DFT results

HSE06 run on F4MgZn (P-42_1m, No. 113) finished: theoretical energy band gap = 7.10 eV
LAK run on Au3Sb2Sn2 (Cm, No. 8) finished: theoretical energy band gap = 0.00 eV
r²SCAN+rVV10 run on MgZnO2 (P3m1), +1.6% biaxial strain in the (0001) plane finished: theoretical energy band gap = 1.92 eV; vs observed: MgZnO2 (alloy, P63mc): band gap 4.5 eV (film)
HSE03 run on NiAs-type BeTe (P6_3/mmc, No. 194) finished: theoretical energy band gap = 0.00 eV; vs observed: BeTe (F-43m): band gap 2.8 eV (indirect)
PBE run on BaGaAlTe4 (I222) finished: theoretical energy band gap = 0.90 eV
HSE06 run on Ce3O8Zr (C2/m, No. 12), at 5 gigapascals finished: theoretical energy band gap = 3.76 eV
PBE+D3(BJ) run on Bi2PSe3 (P3m1) finished: theoretical energy band gap = 0.00 eV
r²SCAN0 run on orthorhombic La2O5Ti finished: theoretical energy band gap = 6.12 eV
rev-vdW-DF2 run on SeTe7W4 (P3m1, No. 156) finished: theoretical energy band gap = 0.60 eV
PBEsol run on BaTe3Zr (Pnma, No. 62) finished: theoretical energy band gap = 0.00 eV
GW (G₀W₀@PBE) run on FeSTe (Pmn2_1, No. 31), +6.75% shear deformation between [001] and [100] finished: theoretical energy band gap = 0.69 eV
r2SCAN run on AgHgNaO2 (I4mm, No. 107), at 5 gigapascals finished: theoretical energy band gap = 0.00 eV
rSCAN run on SnPbS2 (P4mm) finished: theoretical energy band gap = 0.62 eV; vs observed: SnPbS2 (Pnma): optical gap 1.05 eV
PBE+D3 run on Cd3GeIn2O8 (Cm, No. 8), under biaxial strain of -1.5% in the (001) plane, other dimensions fixed finished: theoretical energy band gap = 0.43 eV
HSE06 run on HfSSe3Zr (P3m1, No. 156), (0001) in-plane biaxial strain of +1.5% finished: theoretical energy band gap = 1.08 eV
PBE run on GaIn3P3Sb (R3m, No. 160), (0001) in-plane biaxial strain of -1.5% finished: theoretical energy band gap = 0.00 eV
PBE run on Co2FeMnNi4 (P-4m2, No. 115), with the lattice vectors of MnFeNi4Pt2 finished: theoretical energy band gap = 0.00 eV
GW (G₀W₀@PBE) run on ZrSiO4 (Cmmm) finished: theoretical energy band gap = 3.21 eV; vs observed: ZrSiO4 (amorphous): band gap 6.0 eV
PBE+D3(BJ) run on Mo4SSe7 (P3m1, No. 156), (0001) in-plane biaxial strain of +1% finished: theoretical energy band gap = 0.51 eV
PBE run on NbTi2MoN4 (P4/mmm), on the lattice of HfTi2MoN4 finished: theoretical energy band gap = 0.00 eV
GW (G₀W₀@PBEsol) run on AlAs2Ga2P (I-4m2, No. 119), (001) in-plane biaxial strain of +3% finished: theoretical energy band gap = 1.37 eV
SCAN run on CGe2 (P3m1, No. 156), with the lattice vectors of Si2C finished: theoretical energy band gap = 0.00 eV
PBE0 run on O4SiTi (Cmmm, No. 65), with the lattice vectors of HfSiO4 finished: theoretical energy band gap = 3.22 eV
r2SCAN run on MgO6Ta2 (P-42_1m, No. 113) finished: theoretical energy band gap = 3.67 eV; vs observed: MgO6Ta2 (P42/mnm): optical gap 4.28 eV (at an unstated temperature, from the absorption edge in transmission, on a single crystal)